Computed values

beta-quartz silicon dioxide | PBEsol | mean atomic volume 13.7 Å³ per atom; vs experiment: volume = 13.23 Å³/atom (diffraction)
Sb2AsPO10 [C2], uniaxial strain ε = -2.25% along [001] | PET-OMAD-S (machine-learned potential) | E_strain 4.519 meV atom⁻¹ | stress along the uniaxial loading direction (positive for tension) -4.957 GPa
CaPbTi2O6 [Pmm2] | LDA (remark: doubtful: it includes the strain energy of another functional's geometry) | enthalpy of formation -3.01 eV/atom
CsCl-type RuSi [Pm-3m], +2% biaxial strain in the (001) plane, other dimensions held | r2SCAN (remark: doubtful) | density of states within about 0.2 eV of the Fermi energy 0.137 states/eV per atom
Ti4Ni7Ge6 [Im-3m] | PET-OMat-S (machine-learned potential) | Voigt–Reuss–Hill shear modulus 58.10 GPa | Hill-averaged Young's modulus 154.8 GPa | elastic stiffness constant C11 231.4 GPa | elastic stiffness constant C12 114.5 GPa | elastic stiffness constant C44 57.87 GPa | VRH Poisson's ratio 0.332
Cu4In3AlO8 [P2/m], +0.5% uniaxial strain along [001] | PBEsol | mean atomic volume 12.7 Å³ per atom
anatase titania [I41/amd] | PBEsol | cell parameter a 3.766 Å | unit cell dimension c 9.554 Å | theoretical density 3.914 g/cm3 | mean nearest-neighbour distance 1.927 Å; vs experiment: a = 3.784, c = 9.507 Å (anatase), density = 3.84 g/cm³ (anatase, specific gravity)
CrGaS2Cl2, sheet | PBEsol+U | total magnetic moment per atom 0.50 μ_B/atom
cubic LAO, under biaxial strain of -2% in the (111) plane | PBEsol | E_strain 13.34 meV atom⁻¹ | average in-plane stress (tensile positive) -10.29 GPa
MoSSe [P-6m2] | PBE+D3(BJ) | calculated band gap E_g 0.65 eV; vs experiment: MoSSe (Janus 1H monolayer, P3m1): optical gap = 1.75 eV (monolayer, 77 K, photoluminescence)
FeS [P4/nmm], +1.6% biaxial strain in the (001) plane | LDA | mean atomic volume 15.0 Å³ per atom; vs experiment: unstrained FeS (P4/nmm): volume = 17.03 Å³/atom (298 K, diffraction)
zinc-blende boron phosphide | GW (G0W0@PBEsol) | calculated band gap E_g 1.90 eV; vs experiment: band gap = 2.0 eV (adamantine, 300 K)
ScInO3 [R32], uniaxial strain ε = +0.8% along [11-20] | PBEsol | average transverse strain -0.281 %
Pb2TiSnO6 [Pmm2], under biaxial strain of +1.5% in the (100) plane | PBE | longest center-to-vertex distance in the Sn coordination polyhedron 2.315 Å | (100) out-of-plane strain -1.146 %
ordered W0.5Mo0.5Se0.5Te1.5, two-dimensional (2D) nanosheet | PBEsol (remark: doubtful) | E_vac − E_CBM 3.88 eV
ordered Ge0.5Si0.5O2 [P21212] | PBEsol | mean atomic volume 8.5 Å³ per atom
K2BiNbO6 [Fm-3m], on the lattice of K2TaNbO6 | PBEsol | calculated E_g^dir 1.310 eV
Nb2Se3S, sheet | PBEsol | calculated band gap E_g 0.00 eV
HfZrTi2S8 [Amm2] | MACE-MPA-0 (machine-learned potential) | frequency of the lowest Γ-point optical mode (negative values denote imaginary frequencies) 38.03 cm⁻¹
SnGeCS [R3m] | PBE | mean atomic volume 20.4 Å³ per atom
Ga2AlP2As [P3m1], at p = 6 GPa | PBEsol | mean atomic volume 19.7 Å³ per atom
Mo6NiS8 [R-3] | PBEsol | total magnetic moment per atom 0.04 μ_B/atom
Bi5SbSeTe8, two-dimensional (2D) nanosheet, -0.75% uniaxial strain along the shortest lattice vector | LDA | E_vac − E_CBM 4.67 eV
ordered KTa0.5Nb0.5O3 [Pmm2] | PBEsol (remark: doubtful: it includes the strain energy of another functional's geometry) | enthalpy of formation -2.66 eV/atom